Simulation summary

HSE06 gives AgAl<sub>3</sub>Bi<sub>2</sub>Se<sub>2</sub> [#115] (at 2 gigapascals) an average volume per atom of 27 Å³/atom.

HSEsol predicts that HfTi<sub>2</sub>S<sub>4</sub>Se<sub>2</sub> [#164] has a theoretical bandgap energy of 0.4 eV.

r²SCAN predicts that TaNbTi<sub>4</sub>Mo<sub>2</sub> [#115] has a density ρ of 8.160 g/cm^3, an average nearest-neighbour interatomic distance of 2.785 Å, a lattice parameter a of 4.555 Å, a c of 6.446 Å and an average of the 8 shortest interatomic distances from the Ti site of 2.790 Å.

rev-vdW-DF2 predicts that HfPtSe<sub>4</sub> [#1] has a density ρ of 8.082 g/cm^3, an average nearest-neighbour interatomic distance of 2.559 Å, a lattice parameter a of 7.167 Å, a lattice parameter b of 7.199 Å and a c of 11.61 Å.

OFR2 gives Hf<sub>3</sub>ZrBi<sub>2</sub>P<sub>2</sub> [#156] a density of states N(E) averaged over approximately E<sub>F</sub> ± 0.2 eV of 0.261 states/eV per atom.

HSE06+D3(BJ) gives VPtS4 [Cm] (spins parallel) a net spin moment of 0.2 μ_B/atom.

r²SCAN predicts that B6P5As [Cm] has a formation energy of -0.4 eV atom⁻¹.

HSE06 gives Sc2CuAl3 [P3m1] a density of states N(E) averaged over approximately E<sub>F</sub> ± 0.2 eV of 0.371 states/eV per atom, a G<sub>H</sub> of 60.78 GPa, an E<sub>VRH</sub> of 146.9 GPa, an elastic constant C<sub>11</sub> of 180.1 GPa, an elastic constant C<sub>12</sub> of 59.89 GPa and an elastic constant C<sub>13</sub> of 49.58 GPa.

PBEsol predicts that Ti<sub>4</sub>CoAl<sub>3</sub> [#8] (-0.5% biaxial strain parallel to (001)) has a density of states N(E) averaged over approximately E<sub>F</sub> ± 0.2 eV of 0.963 states/eV per atom, an energy difference ΔE with respect to the unstrained lattice of 0.454 meV atom⁻¹ and an average in-plane stress (tensile positive) of -0.848 GPa.

PBEsol gives Sc<sub>4</sub>AsS<sub>4</sub> [#12] an average volume per atom of 20 Å³/atom.

SevenNet-0 (machine-learned potential) gives MgLa2SiO6 [R-3] an elastic constant C<sub>44</sub> of 58.33 GPa, a Poisson's ratio (Voigt–Reuss–Hill average) of 0.355, a longitudinal acoustic velocity (polycrystalline average) of 6.295 km s⁻¹, a transverse acoustic velocity v<sub>T</sub> in polycrystalline form of 2.982 km s⁻¹ and a θ<sub>D</sub> from elastic constants of 443.5 K.

PBEsol predicts that Heusler NbCo<sub>2</sub>Al (at 4 gigapascals) has a density of states N(E) averaged over approximately E<sub>F</sub> ± 0.2 eV of 0.405 states/eV per atom, an average Fermi velocity of 2.897 10⁵ m/s and a maximum local spin moment of 0.981 μ_B. Experiment gives NbCo2Al (Fm-3m) at ambient pressure an ordered moment of 0.67 μB (for Co).

r²SCAN-L predicts that HfNi<sub>3</sub> [#59] has an average volume per atom of 13 Å³/atom.

MS0 gives RuScRb2O6 [Fm-3m] (same cell size and shape as K2ScRuO6) a theoretical bandgap energy of 0.0 eV.

r²SCAN predicts that Sr2Se3 [P-1] has an average volume per atom of 30 Å³/atom.

Stillinger-Weber (force field) gives Zn<sub>2</sub>Hg<sub>3</sub>Te<sub>5</sub> [#119] a G<sub>H</sub> of 16.18 GPa, an E<sub>VRH</sub> of 43.46 GPa, an elastic constant C<sub>11</sub> of 73.96 GPa, an elastic constant C<sub>12</sub> of 30.03 GPa, an elastic constant C<sub>13</sub> of 36.69 GPa and an elastic constant C<sub>33</sub> of 61.96 GPa.

HSE06 predicts that MnFe<sub>8</sub>Pt<sub>2</sub>Pd [#38] (remark: not the ground state; doubtful: the cells may differ in a second way, such as a distortion that only some of them made, so their differences needn't come from the stated change) has a density of states N(E) averaged over approximately E<sub>F</sub> ± 0.4 eV of 0.344 states/eV per atom.

PBEsol gives HfPdFeGa [#119] (+3.6% [001]/[110] shear strain) a net spin moment of 0.0 μ_B/atom.

PBE0-1/3 gives Sr<sub>2</sub>HfZrF<sub>12</sub> [#21] (constrained to the Ba<sub>2</sub>HfZrF<sub>12</sub> lattice) a theoretical bandgap energy of 10.4 eV.

r²SCAN gives Ga<sub>5</sub>N<sub>2</sub>P<sub>2</sub>As [#5] (ordered C2 structure) a formation energy of -0.4 eV atom⁻¹.

r²SCAN-L gives HgBe<sub>7</sub>S<sub>6</sub>Se<sub>2</sub> [#156] an average volume per atom of 16 Å³/atom.

PBEsol gives In<sub>3</sub>AsSb<sub>2</sub> [#164] (P3m1 chemical order, 33% hetero-pairs) (remark: doubtful: a label or description may not fit the structure that was computed) a theoretical bandgap energy of 0.0 eV.

PET-OMat-S (machine-learned potential) gives LaY<sub>5</sub>Sb<sub>6</sub> [#12] (+1.5% [100]/[010] shear strain) an energy difference ΔE with respect to the unstrained lattice of 0.647 meV atom⁻¹ and a shearing stress (τ) of 0.455 GPa.

HISS gives SrAg<sub>2</sub>Te<sub>2</sub> [#164] a theoretical minimum direct energy gap of 2.111 eV and a hole effective mass m<sub>h</sub>* harmonically averaged over directions of 0.322 m₀.

HSE06 gives Ga2BN2Sb [P3m1] (remark: doubtful: it includes the strain energy of another functional's geometry) a formation energy of 0.0 eV atom⁻¹.

MVS gives Sr<sub>3</sub>WO<sub>6</sub> [#12] (+1% biaxial strain parallel to (010)) an effective mass of electrons of 1.00 m₀.

LDA predicts that W4IrPt3 [Fmm2] (+1.6% uniaxial strain along [010]) has a density of states N(E) averaged over approximately E<sub>F</sub> ± 0.2 eV of 0.605 states/eV per atom.

evGW0@r²SCAN gives Pt2Ge2TeSe [P21] a theoretical bandgap energy of 0.9 eV.

Stillinger-Weber (force field) gives Cd<sub>3</sub>Hg<sub>3</sub>S<sub>2</sub>Te<sub>4</sub> [#156] an average volume per atom of 31 Å³/atom.

BEEF-vdW predicts that GaAlPAs [P3m1] has an effective mass of electrons of 0.09 m₀.

MACE-MPA-0+D3(BJ) (machine-learned potential) predicts that As<sub>3</sub>Cl<sub>14</sub>Br [#87] (remark: without LO-TO splitting) has a highest optical phonon frequency at Γ of 413 cm⁻¹.

r²SCAN predicts that TiPdGe [#187] has a density ρ of 8.184 g/cm^3, an average nearest-neighbour interatomic distance of 2.602 Å, a lattice parameter a of 4.279 Å, a c of 2.904 Å and an average of the 3 shortest interatomic distances from the Pd site of 2.471 Å.